Calculated properties

According to PBEsol, In2Al5N4As3 [R3m] has a formation energy of -0.59 eV/atom.
At the PBEsol+D3 level, CsPbO6I [P312] shows a formation energy of -0.87 eV/atom.
According to HSE06, SnSi2Ge2O9 [C2] has a formation energy of -2.09 eV/atom.
According to PET-OMAD-S (machine-learned potential), Y2AuAg [Fm-3m] has a formation energy of -0.61 eV/atom.
At the r²SCAN+D3(BJ) level, CaAl2SnO6 [R3] shows a formation energy of -2.88 eV/atom.
At the mBEEF level, HfZrSnSe6 [P312] (remark: doubtful: it includes the strain energy of another functional's geometry) shows a formation energy of -1.00 eV/atom.
At the PBEsol level, TaVCN [P-3m1] shows a formation energy of -0.68 eV/atom.
According to SevenNet-0 (machine-learned potential), Rh5Pt [Cmmm] has a formation energy of -0.01 eV/atom.
At the MACE-MPA-0 (machine-learned potential) level, Ta2VC2Si [I4mm] shows a formation energy of -0.25 eV/atom.
At the optB86b-vdW level, ordered Ga0.5Al0.5P0.25Sb0.75 [Amm2] (remark: doubtful: it includes the strain energy of another functional's geometry) shows a formation energy of -0.18 eV/atom.
According to LDA, TiNb2Si2C5 [P3m1] (remark: doubtful: it includes the strain energy of another functional's geometry) has a formation energy of 0.00 eV/atom.
At the rSCAN level, BaSrCa2Sb2O [I4mm] shows a formation energy of -1.89 eV/atom.
At the LDA level, Ti4PtLi [P4/mmm] (remark: doubtful: it includes the strain energy of another functional's geometry) shows a formation energy of -0.22 eV/atom.
According to LDA, Rh2Cu3 [I4/mmm] (remark: doubtful: it includes the strain energy of another functional's geometry) has a formation energy of 0.14 eV/atom.
Experiment gives Zr2Ga (I4/mcm) a formation enthalpy of -160.2 kJ/mol (powder, high-temperature direct synthesis calorimetry). At the PET-MAD-S 1.6 (machine-learned potential) level, Zr2Ga [I4/mcm] shows a formation energy of -0.56 eV/atom.
At the r²SCAN level, Os2O5 [C2/m] shows a formation energy of -0.95 eV/atom.
According to vdW-DF-cx, chalcopyrite AgAlSe2 [I-42d] has a formation energy of -0.57 eV/atom.
According to BEEF-vdW, La2PtAu [Amm2] has a formation energy of -1.00 eV/atom.
According to LDA, Ru4Al3Sn [Im-3m] (remark: doubtful: it includes the strain energy of another functional's geometry) has a formation energy of -0.49 eV/atom.
At the PBEsol level, Y3CuPd2In3 [P-6] shows a formation energy of -0.72 eV/atom.
At the PBEsol level, B5N4P [I-4] shows a formation energy of -0.82 eV/atom.
According to r²SCAN, Mg3Pt2ZnGa3 [P-62m] has a formation energy of -0.54 eV/atom.
According to HSE06, Ga4N3As [Pmm2] has a formation energy of -0.28 eV/atom.
According to r²SCAN, Cd3BeSeTe3 [R3m] has a formation energy of -0.55 eV/atom.
At the r²SCAN level, SrGa2Te4 [I422] shows a formation energy of -0.88 eV/atom.
According to PET-OMat-S (machine-learned potential), Pd2AgGa2 [P-3m1] has a formation energy of -0.36 eV/atom.
According to RPA@r²SCAN, RbTlS [P3m1] has a formation energy of -0.86 eV/atom.
At the HSE06 level, ScAsS2 [P1] shows a formation energy of -1.33 eV/atom.
According to optB86b-vdW, TiNbAlC [P-3m1] has a formation energy of -0.66 eV/atom.
According to HSE06, ZrAgPdAu [Pmmm] has a formation energy of -0.32 eV/atom.
According to r²SCAN+rVV10, NaAlHfPbO6 [R3] has a formation energy of -2.55 eV/atom.
At the r²SCAN+SOC level, TaAl2 [P4/nmm] shows a formation energy of 0.26 eV/atom.